[r²SCAN+rVV10] KInTe2 in I4/mcm, tetragonal, neutral Te vacancy: change in net spin moment caused by a single vacancy = 0.00 μ_B
[r²SCAN+rVV10] AgIn5Se4S4 in F-43m: elastic shear modulus = 17 GPa, elastic modulus (E) = 48 GPa
[DFT-r2SCAN] Sc2Hf3Ir3Cu2Sn2Sb3 in R3m, (0001) surface (remark: may be polar): surface energy per unit area = 1.6 J/m²
[HSEsol] Si6O11S2 in C2, monoclinic: calculated band gap E_g = 3.4 eV
[DFT (LDA)] Zn23BeS23 in P1, triclinic: elastic shear modulus = 35 GPa, elastic modulus (E) = 90 GPa
[DFT-r2SCAN] W8Fe2Al in P4/nmm, tetragonal: E_surf for the lowest-energy termination of the most easily formed face = 1.71 J/m², work function ϕ of the energetically favoured termination of the easiest-to-form crystal face = 3.77 eV, proportion of aluminum on the lowest-energy crystal face as viewed from above = 80 %
[DFT-r2SCAN] C15 HfW2(210) slab in Fd-3m, cubic: work function = 3.8 eV
[r²SCAN+rVV10] NaLiCdSiTe4(100) slab in I-4, tetragonal: ionization energy = 5.6 eV
[r²SCAN+rVV10] BiSbS3 in R3m, rhombohedral: ΔH_f = -0.3 eV per atom
[DFT-r2SCAN] Tm6CuSb2 in P-62m: ΔH_f = -0.7 eV per atom
[DFT-HSE06] Cu2Al2Si3P4Se4 in P-4, tetragonal: calculated E_g^dir = 1.95 eV, density ρ = 3.82 g/cm³, decomposition energy ΔE_d (compound minus competing phases) = 35 meV per atom
[DFT-r2SCAN] CuAl2PN4 in I-42m, tetragonal: atomic volume = 10 Å3/atom
[DFT-r2SCAN] T2-MgAl2C2 in P-3m1: atomic volume = 11 Å3/atom; vs measured: volume 11.49 Å³/atom (298 K, diffraction)
[DFT-r2SCAN] GdLu7Mo12O48 in P1, triclinic: density ρ = 4.01 g/cm³, decomposition energy ΔE_d (compound minus competing phases) = 3 meV per atom, cohesive energy per atom = 6.20 eV per atom
[DFT-r2SCAN] KNaAg2Zn2Si2O8 in P1, triclinic: ΔH_f = -2.0 eV per atom
[DFT-r2SCAN] GdAl35N36 in P3m1, trigonal: bulk modulus K = 205 GPa
[DFT-r2SCAN] ZnAlAsTe in P-421m, tetragonal: atomic volume = 26 Å3/atom
[DFT-r2SCAN] NiZr2N2Se2 in R-3m, rhombohedral: atomic volume = 16 Å3/atom
[DFT-r2SCAN] Rb16B8O21(11-1) slab in P1, triclinic: surface energy per unit area = 0.3 J/m²
[DFT-r2SCAN] CaGa2O(BO3)2 in R-3c, rhombohedral: total magnetic moment per atom = 0.0 μ_B/atom
[r²SCAN+rVV10] Hf3Zr3O10Se2 in Pc: elastic shear modulus = 97 GPa, elastic modulus (E) = 248 GPa
[DFT-r2SCAN] KSr2Si3ON5 in P21/c: weighted surface energy of the Wulff shape = 0.49 J/m², area fraction of the dominant facet family in the Wulff shape = 77 %, degree of flatness of the equilibrium particle shape = 6.51, elongation of the Wulff polyhedron = 1.07, sphericity (Wulff construction) = 0.54, formation energy of a 5 nm nanoparticle = -1.391 eV per atom
[HSEsol] Tl2Mg7Zn15Te24 in P1, triclinic: calculated band gap E_g = 0.8 eV
[DFT-HSE06] SrGd7Sc8HO15 in Cm, monoclinic: ΔH_f = -2.8 eV per atom
[DFT-r2SCAN] SnP(110) slab in I4mm, tetragonal: work function = 4.3 eV
[DFT-r2SCAN] perovskite BaHfS3: density ρ = 5.60 g/cm³, decomposition energy ΔE_d (compound minus competing phases) = -20 meV per atom, cohesive energy per atom = 5.60 eV per atom
[DFT-r2SCAN] Y3Si2N in P4/mbm, tetragonal: bulk modulus K = 103 GPa
[DFT-HSE06] Th3Ni3Sb4 in I-43d, cubic: calculated E_g^dir = 1.19 eV
[DFT-r2SCAN] YAlO3 in P63cm, hexagonal: elastic shear modulus = 93 GPa, elastic modulus (E) = 238 GPa
[DFT-r2SCAN] RuAl2(110) slab in I4/mmm, tetragonal: work function = 4.4 eV
[DFT-r2SCAN] antiperovskite Co3SnC: elastic shear modulus = 104 GPa, elastic modulus (E) = 271 GPa
[DFT-HSE06] Sr3Bi4O13 in R3m, rhombohedral: calculated band gap E_g = 0.0 eV